First-principles data

We ran CHGNet 0.3.0 (machine-learned potential) on rocksalt HfN and found that its volume per atom is 11.6 Å^3/atom. Experiment gives it a volume of 11.53 Å³/atom (diffraction).